First-principles data

Li1 N2 V1 [P4/nmm]; HSE06; computed band gap: 0.78 eV
Br1 Cl5 Pt3 [C2]; rev-vdW-DF2; computed band gap: 0.50 eV
Cs2 F6 K1 Sc1 [Fm-3m]; HSE06; computed band gap: 9.17 eV
Mg1 Ni1 P1 [I4_1md]; r²SCAN; computed band gap: 0.00 eV
I1 Ir1 Se1 [P3m1]; optB86b-vdW; computed band gap: 0.22 eV
wurtz-kesterite Li2ZnGeSe4; HSE06; computed band gap: 2.86 eV; vs experiment: band gap = 2.5 eV (monoclinic, approximate value)
Au1 Li1 O2 [C2/m]; HSE06; computed band gap: 3.00 eV
As2O2S [Pmn21]; HSE06; computed band gap: 3.48 eV
O4 Se1 Tc1 [C2/m]; HSE06; computed band gap: 2.13 eV
NiSiS [Pca21]; HSE06; computed band gap: 0.82 eV
RbTl2GaF6 [Fm-3m]; HSE06; computed band gap: 5.97 eV
β-LiAsSe2; HSE06; computed band gap: 1.30 eV; vs experiment: band gap = 1.11 eV (powder)
As2 In1 Tl3 [Ibam]; r2SCAN+rVV10; computed band gap: 0.00 eV
Cs1 Hf1 O3 Tl1 [Cmcm]; HSE06; computed band gap: 4.04 eV
B1 lanthanum monosulfide; PBE; computed band gap: 0.00 eV; vs experiment: band gap = 0 eV (a metal, no gap)
Be2 Cd1 Mg1 Te4 [I-4]; DD-RSH-CAM with spin-orbit coupling; computed band gap: 2.91 eV